First-principles data

Compound  Symmetry  System  Method  Remark  Electron-phonon coupling constant λ  Electrons' mean free path at 300 K [nm]  measured
CuLa2PdZn4  Amm2, no. 38  -  r²SCAN  -  0.446  4.868  -
TiZn  Pmma  on the lattice of TiAl  r²SCAN  -  0.391  3.387  -
W  Im-3m  -  GGA-PBEsol  -  0.299  17.32  electron–phonon coupling constant = 0.26 (femtosecond pump-probe reflectivity)
AlMo2W  Ama2, no. 40  -  r²SCAN  -  0.385  6.069  -
AuCuSb2  Amm2  -  r²SCAN  -  0.385  11.59  -
AlMo3  Cmcm, no. 63  -  r²SCAN  -  0.681  2.429  -
NbTa  Cmmm  on the lattice of NbMo  GGA-PBEsol  -  0.992  3.777  unstrained NbTa (alloy, Im-3m): electron–phonon coupling constant = 0.78 (by McMillan's formula, from measured Tc and Debye temperature)
C2Sc2Ti  C2/c, no. 15  -  r²SCAN  doubtful  0.177  6.760  -
AuSiSr  Pmma, no. 51  -  r²SCAN  -  0.324  10.56  -
TaW2  Fd-3m  on the lattice of TaV2  r²SCAN  -  1.032  2.166  -
RuPt3  Pmmm  -  r²SCAN  -  0.518  4.740  -
Ca2Pd2Si  Immm  on the lattice of La2Pd2Si  r²SCAN  -  0.467  5.988  -
Ta4CN  C2/m  -  r²SCAN  -  0.465  7.070  -
Ag4InSr  F-43m, no. 216  lattice fixed to that of SrPt4In  GGA-PBEsol  -  0.340  8.358  -
Si6W2Zr  C222, no. 21  -  r²SCAN  doubtful  0.273  9.153  -
NaCl-type lanthanum monoxide  -  -  GGA-PBEsol  -  0.565  5.995  electron–phonon coupling constant = 0.68 (polycrystal, by McMillan's formula, McMillan equation)
TiSi4TaC6  P3m1  +1.2% biaxial strain in the (10-10) plane  r²SCAN  doubtful  0.733  3.091  -
OZr2  Pnnm, no. 58  -  GGA-PBEsol  -  0.342  5.667  -
MoNi2  Fd-3m, no. 227  -  r²SCAN  doubtful  0.185  3.557  -
Nb4W3Al  Pmmm  -  r²SCAN  -  0.290  9.298  -
TiW3  Ama2, no. 40  lattice fixed to that of W3Mo  r²SCAN  -  0.893  1.760  -
AlCuMo3Nb3  Pmm2, no. 25  -  r²SCAN  doubtful  1.498  1.032  -
Mo6TaTi  Amm2, no. 38  -  r²SCAN  -  0.282  14.24  -
B4Ti3  Immm, no. 71  -  r²SCAN  -  0.224  12.00  -
Al3CuNiPt  P3m1, no. 156  ε = +2.4% along [1-100], all other strain components zero  GGA-PBEsol  -  0.367  13.93  -
CN3Ti4  Cmmm, no. 65  -  r²SCAN  -  0.538  5.205  -
Ag3Zn  Pmmm, no. 47  lattice fixed to that of MgAg3  r²SCAN  -  0.417  15.07  -
PdPtRhSc  Pmmm, no. 47  -  r²SCAN  -  0.410  5.304  -
NbV4Zr  F-43m, no. 216  lattice fixed to that of TaNbV4  GGA-PBEsol  doubtful  0.926  1.302  -
Pt2ScSi2  C2/m, no. 12  -  r²SCAN  -  0.344  9.723  -
C54 TiSi2  Fddd  -  r²SCAN  -  0.298  12.12  -
Ag3Sn  Pmm2, no. 25  -  GGA-PBEsol  -  0.357  14.50  -